Simulation summary

Q: What does r2SCAN give for ordered Sn0.75Ge0.25O2 (space group Pmmm) (+0.5% equibiaxial strain in (010))?
A: The unit-cell parameter a is 3.148 Å, the b is 6.582 Å, the cell length c is 6.696 Å, the crystallographic density D_x is 6.662 g/cm³, the average nearest-neighbor distance is 1.995 Å and the smallest first-neighbour distance of oxygen is 1.928 Å.

Q: What does SevenNet-l3i5 (machine-learned potential) give for Rh2AgGe (space group Pm-3m)?
A: The volume per atom is 14.9 Å³ per atom.

Task: estimate the PBEsol result for K2CdSiS4 (space group I-42m).
Answer: low-frequency dielectric constant 7.2

Task: estimate the G0W0+BSE result for monoclinic AlNbO4 (space group C2/m) (+1.5% uniaxial strain along [010]).
Answer: E_b (lowest direct exciton) 1.123 eV, E_X (lowest bright state) 5.451 eV and refractive index at λ = 589 nm from the Bethe–Salpeter equation 1.988

Task: estimate the PBEsol result for MgHg5Te6 (space group P3m1) (uniaxial strain ε = +1.5% along [11-20]).
Answer: elastic strain energy 0.775 meV atom⁻¹ and axial stress under uniaxial loading (tensile positive) 0.509 GPa

Task: estimate the HSE06 result for SrBiPO6 (space group P312).
Answer: electron effective mass m* 0.50 m_0

Q: What does vdW-DF-C09 give for Ti2Mn4Al3 (space group P-3m1) (remark: doubtful: it includes the strain energy of another functional's geometry)?
A: The E_form is -0.32 eV/atom.

Q: What does r2SCAN give for ScIrFeB2 (space group I-4m2)?
A: The crystallographic density D_x is 9.115 g/cm³, the average nearest-neighbor distance is 2.166 Å, the unit-cell parameter a is 3.563 Å, the cell length c is 9.030 Å and the average nearest-neighbor distance at the 4-coordinate Fe site is 2.225 Å.

Q: What does vdW-DF3-opt1 give for C4H10O (space group P1)?
A: The volume per atom is 7.1 Å³ per atom.
Experiment gives it a volume of 7.99 Å³/atom (110 K, diffraction).

Q: What does PET-OMat-S (machine-learned potential) give for AgAu5P (space group P4/mmm)?
A: The C44 is 15.21 GPa, the Poisson's ratio (Hill) is 0.432, the polycrystalline longitudinal sound velocity is 3.007 km s⁻¹, the transverse sound velocity v_t of the polycrystalline aggregate is 1.040 km s⁻¹ and the Debye temperature from elastic constants is 133.7 K.

Task: estimate the PBEsol result for MnPd3Ni4 (space group I4/mmm).
Answer: bulk elastic modulus 198 GPa

Q: What does PET-OMat-S (machine-learned potential) give for Zr3GeO8 (space group I-42m)?
A: The volume per atom is 11.2 Å³ per atom.
When it is measured, the volume is 10.91 Å³/atom (diffraction).

Task: estimate the PBEsol result for Ti2TaMoGe2 (space group Pmc2_1).
Answer: E_form -0.56 eV/atom

Q: What does r2SCAN+rVV10 give for NiPtCu3 (space group Imm2) (remark: doubtful: it includes the strain energy of another functional's geometry)?
A: The E_form is -0.04 eV/atom.

Q: What does r2SCAN give for Al6TeO12 (space group R-3)?
A: The volume per atom is 9.0 Å³ per atom.

Task: estimate the HSE06 result for MgZn2SSe2 (space group Imm2).
Answer: unit-cell parameter a 4.013 Å, b 4.031 Å, cell length c 17.09 Å, crystallographic density D_x 4.146 g/cm³ and average nearest-neighbor distance 2.438 Å

Task: estimate the HSE06 result for Pb3CdSe4 (space group Amm2) (under an applied pressure of 2 GPa).
Answer: theoretical E_g 0.77 eV

Task: estimate the PBEsol result for ScInAl2N4 (space group P3m1) (uniaxial strain ε = -2% along [0001]).
Answer: unit-cell parameter a 3.328 Å, cell length c 10.44 Å, crystallographic density D_x 4.474 g/cm³, average nearest-neighbor distance 1.942 Å, smallest first-neighbour distance of indium 2.078 Å and distance from In to its farthest first-shell neighbor 2.188 Å

Task: estimate the PBEsol result for Ba3SnO5 (space group P-43m) (remark: doubtful: the cell is unstable against strain in DFT).
Answer: polycrystalline longitudinal sound velocity 3.890 km s⁻¹, transverse sound velocity v_t of the polycrystalline aggregate 1.319 km s⁻¹ and Debye temperature from elastic constants 164.2 K

Q: What does LDA give for ZrRu2Sn (space group Fm-3m)?
A: The Poisson's ratio (Hill) is 0.282, the polycrystalline longitudinal sound velocity is 5.959 km s⁻¹, the transverse sound velocity v_t of the polycrystalline aggregate is 3.281 km s⁻¹ and the Debye temperature from elastic constants is 430.4 K.

Q: What does r2SCAN give for CoAg (space group P4/nmm) (remark: doubtful: it relaxed to a cell whose proportions differ from the given one's by over 8%)?
A: The E_form is 0.22 eV/atom.

Task: estimate the HSE06 result for Ta3Ni4 (space group I4/mmm).
Answer: density of states N(E) averaged over approximately E_F ± 0.2 eV 0.343 states/eV per atom

Q: What does PET-OMat-S+D3(BJ) (machine-learned potential) give for C4H6O2 (space group P2_1/c)?
A: The volume per atom is 8.6 Å³ per atom.
In experiments on it, the volume is 8.96 Å³/atom (180 K, diffraction).

Q: What does PET-MAD-S 1.6 (machine-learned potential) give for Ag2SnSSe2 (space group Cmc2_1) (+1.12% shear, axes [010] and [100])?
A: The elastic strain energy is 0.070 meV atom⁻¹ and the τ_shear is 0.075 GPa.

Task: estimate the rev-vdW-DF2 result for Zr2TiSn2Se10 (space group P3m1) (remark: doubtful: the gap is so narrow that the bands may be crossed or inverted).
Answer: theoretical direct band gap 0.266 eV

Q: What does PBEsol give for BeCu2PbTe4 (space group C2)?
A: The theoretical E_g is 0.00 eV.

Task: estimate the r2SCAN+rVV10 result for ZrW4Se10 (space group P-3m1).
Answer: density of states N(E) averaged over approximately E_F ± 0.4 eV 0.422 states/eV per atom

Task: estimate the HSE06 result for SrMnBi2 (space group I-4m2) (under an applied pressure of 6 GPa).
Answer: largest local spin magnetic moment μ_spin 4.406 μB
In the lab, SrMnBi2 (I4/mmm) shows an ordered moment of 3.75 μB (for Mn, at 10 K, by neutron diffraction, on a single crystal).

Task: estimate the HSE06 result for Sr2PI (space group R-3m) (on the lattice of Sr2AsI).
Answer: electron effective mass m* 0.46 m_0

Task: estimate the PBEsol result for VS2 (space group P42/mnm).
Answer: crystallographic density D_x 3.814 g/cm³, average nearest-neighbor distance 2.274 Å, unit-cell parameter a 5.660 Å, cell length c 3.127 Å and average nearest-neighbor distance at the 3-coordinate S site 2.300 Å

Q: What does MS2 give for Ta2Au2C (space group R-3m)?
A: The density of states N(E) averaged over approximately E_F ± 0.2 eV is 0.499 states/eV per atom.

Q: What does MACE-MPA-0 (machine-learned potential) give for Sc4AsS4 (space group C2/m) (uniaxial strain ε = +3% along [100])?
A: The volume per atom is 21.0 Å³ per atom.